Simulation summary

1. ScNiSb (F-43m, cubic), in the unit cell of ScPtSb: MACE-MPA-0 (machine-learned potential) (remark: without LO-TO splitting) highest zone-center phonon 174 cm-1
2. Na2BaNBr (P4/mmm, tetragonal): PBEsol (remark: without LO-TO splitting) highest zone-center phonon 343 cm-1
3. Ca2ZnO2Cl2 (I4/mmm, tetragonal): PBEsol (remark: without LO-TO splitting) highest zone-center phonon 597 cm-1
4. wurtzite GaAs, uniaxial strain ∥ [0001]: +3.6%: PBEsol (remark: without LO-TO splitting) highest zone-center phonon 260 cm-1 [experimental value: GaAs (P63mc): highest zone-centre phonon = 267 cm⁻¹ (nanostructure, Raman scattering at room temperature)]
5. RbCuVN2 (P-4m2, tetragonal): PET-OMat-S (machine-learned potential) (remark: without LO-TO splitting) highest zone-center phonon 520 cm-1
6. zinc-blende AlSb, +2.4% isotropic strain within the (111) plane: PBEsol (remark: without LO-TO splitting) highest zone-center phonon 306 cm-1 [experimental value: unstrained AlSb (F-43m): highest zone-centre phonon = 319 cm⁻¹ (infrared reststrahlen reflectivity)]
7. HfSi (Cmmm, orthorhombic), in the unit cell of TiSi: r2SCAN (remark: without LO-TO splitting) highest zone-center phonon 405 cm-1
8. MoS2, sheet: PBEsol (remark: without LO-TO splitting) highest zone-center phonon 472 cm-1
9. Al3GaO6 (R3), at 12 GPa: PBEsol (remark: without LO-TO splitting) highest zone-center phonon 772 cm-1
10. LiAgH2 (Pmn2_1, orthorhombic): SevenNet-0 (machine-learned potential) (remark: without LO-TO splitting) highest zone-center phonon 1229 cm-1
11. Ti2PtNiSn2 (R3m): MACE-MPA-0 (machine-learned potential) (remark: without LO-TO splitting) highest zone-center phonon 240 cm-1
12. InGaN2 (P-4m2, tetragonal), uniaxial [001] strain of +4.5%, laterally clamped: GFN1-xTB (tight binding) (remark: without LO-TO splitting) highest zone-center phonon 418 cm-1
13. ZrTiGe4O12 (C2): MACE-MPA-0 (machine-learned potential) (remark: without LO-TO splitting) highest zone-center phonon 855 cm-1
14. MoSe2, sheet, uniaxial strain of -2.4% in the sheet plane, transverse to the shortest primitive vector: LDA (remark: without LO-TO splitting) highest zone-center phonon 361 cm-1
15. VMoN2 (P-3m1, trigonal), +3% isotropic strain within the (0001) plane: PBEsol (remark: without LO-TO splitting) highest zone-center phonon 606 cm-1
16. MgO (Fm-3m, cubic), -1.5% isotropic strain within the (111) plane: r2SCAN (remark: without LO-TO splitting) highest zone-center phonon 424 cm-1 [experimental value: unstrained MgO (rocksalt, Fm-3m): highest zone-centre phonon = 401 cm⁻¹ (powder, IR absorption)]
17. RbNaCuBr4 (I-4m2, tetragonal): PET-OMat-S (machine-learned potential) (remark: without LO-TO splitting) highest zone-center phonon 211 cm-1
18. BaAl2SnO6 (Imm2, orthorhombic): SevenNet-0 (machine-learned potential) (remark: without LO-TO splitting) highest zone-center phonon 749 cm-1
19. wurtzite GaP (P63mc): PBE (remark: without LO-TO splitting) highest zone-center phonon 354 cm-1 [experimental value: GaP (zinc blende, F-43m): highest zone-centre phonon = 367.3 cm⁻¹ (300 K, Raman scattering)]
20. Pd3Ir (Pm-3m): PBEsol (remark: without LO-TO splitting) highest zone-center phonon 232 cm-1
21. CuO (P6_3mc, hexagonal): PBEsol (remark: without LO-TO splitting) highest zone-center phonon 513 cm-1 [experimental value: CuO (monoclinic tenorite, C2/c): highest zone-centre phonon = 633.5 cm⁻¹ (powder, in situ Raman)]
22. Ti6CP5 (P2/m, monoclinic): SevenNet-l3i5 (machine-learned potential) (remark: without LO-TO splitting) highest zone-center phonon 594 cm-1
23. Rb2OsBr6 (Fm-3m, cubic): PBEsol (remark: without LO-TO splitting) highest zone-center phonon 222 cm-1
24. MgCdH3F (Amm2, orthorhombic): PET-MAD-S 1.6 (machine-learned potential) (remark: without LO-TO splitting) highest zone-center phonon 1440 cm-1